Simulation summary

With r2SCAN, we obtain for LiTaO3 (P4/mbm, no. 127) (remark: doubtful: it includes the strain energy of another functional's geometry) a formation energy of -2.87 eV per atom. Measurements on LiTaO3 (rhombohedral, R3c) find a formation enthalpy of -1416 kJ/mol (powder, 298 K, oxide melt solution calorimetry with thermochemical cycle).

With SevenNet-l3i5 (machine-learned potential), we obtain for AlN (Fm-3m, no. 225) (pressurized to 6 GPa) a volume of 8.2 Å³ per atom. Experimentally, AlN (P63mc) at ambient pressure has a volume of 10.43 Å³/atom (diffraction).

Calculations on Rb2AgInCl6 double perovskite (-1.5% equibiaxial strain in (001)) with HSE06@PBE yield a calculated band gap of 2.22 eV.

With PBEsol, we obtain for Mg3CdZn2O6 (Cm, no. 8) (+3% uniaxial deformation along [010]) (remark: doubtful: the differences between the cells may be largely numerical noise or rounding) a hole mass (harmonic mean over directions) of 0.938 m_e.

With r2SCAN, we obtain for Pb2ScTaO6 (Pmm2, no. 25) a calculated smallest direct gap of 3.202 eV.

With PBE0@PBE, we obtain for Mg2SnGeO6 (R3, no. 146) a calculated smallest direct gap of 4.774 eV.

With PET-OMat-S (machine-learned potential), we obtain for Zn2SSe (P3m1, no. 156) a formation energy of -0.75 eV per atom.

With PET-OMat-S (machine-learned potential), we obtain for Sn2C3Si3 (R3m, no. 160) (remark: without LO-TO splitting) a highest zone-center phonon frequency of 812 cm⁻¹.

With PBEsol, we obtain for Ag2CuSn (Pmn21) (at 5 GPa) a longest distance from Sn to its first shell of neighbours of 2.930 Å and a change in volume of -4.037 %.

Calculations on Mg2ScV (Pmmm, no. 47) (antiferromagnetic order between adjacent (001) planes) with PBE yield a volume of 20.7 Å³ per atom.

With PBE+U, we obtain for Na2CrO3 (Fddd, no. 70) a formation energy of -1.99 eV per atom.

Calculations on NaCa2Nb3O10 (P4/mmm) with PBE yield a lowest optical phonon at the zone centre (negative if imaginary) of -136.7 cm⁻¹.